Computed values

compound & space group & case & functional & remark & result & observed \\
\hline
kesterite CZTSe & I$\bar{4}$ & - & r2SCAN+rVV10 & - & ΔE$_{f}$ -0.5 eV atom⁻¹ & formation enthalpy = -391.91 kJ/mol (298 K, calorimetry from elements) \\
Cu1 Se2 Tl1 & I$\bar{4}$2d & - & r2SCAN+rVV10 & - & bulk modulus B$_{0}$ 58 GPa & - \\
SnS$_{2}$ (tin disulfide) & I$\bar{4}$2d & - & a learned potential, harmonic, on a structure that the potential relaxed and DFT didn't & - & MLIP-predicted lowest ω$_{opt}$(Γ) (< 0 if imaginary) 80 cm⁻¹; ω$_{max}$(Γ) (MLIP, no LO-TO splitting) 367 cm⁻¹; lowest vibrational wavenumber among modes that double the unit cell (machine-learned force field, negative when imaginary) 36 cm⁻¹; imaginary soft-mode frequency from an ML potential (most negative value, 0 if none) 0 cm⁻¹; highest phonon wavenumber calculated with a machine-learning force field 397 cm⁻¹; average vibrational frequency calculated with a machine-learned force field 208 cm⁻¹ & SnS2 (P-3m1): highest zone-centre phonon = 339 cm⁻¹ (single crystal, room-temperature far-infrared reflectivity) \\
B2 O6 Pb1 Sn1 & R$\bar{3}$ & - & HSE & - & calculated E$_{g}$ (direct) 5.62 eV; calculated band gap including spin-orbit coupling 4.81 eV; D$_{calc}$ 6.05 g/cm3; energy above the convex hull of competing phases 0 meV per atom & - \\
krutaite (copper diselenide) & - & - & r²SCAN & - & ΔE$_{f}$ -0.1 eV atom⁻¹ & CuSe2 (phase not stated): formation enthalpy = -10.3 kcal/mol (298 K) \\
Ca3 Pb1 S4 & Pmmm & - & DD-RSH-CAM with spin-orbit coupling & - & calculated difference between the lowest direct and fundamental band gaps (E$_{dir}$ − E$_{g}$) in DD-RSH-CAM 0.00 eV & - \\
Ga5As3Te3 & Pc & - & rev-vdW-DF2 & - & volume per atom 27 Å³/atom & - \\
Ni$_{2}$SiO$_{4}$ (nickel orthosilicate) & Fd$\bar{3}$m & (100) facet & r2SCAN+U & may be polar & surface energy 2.4 J m⁻² & - \\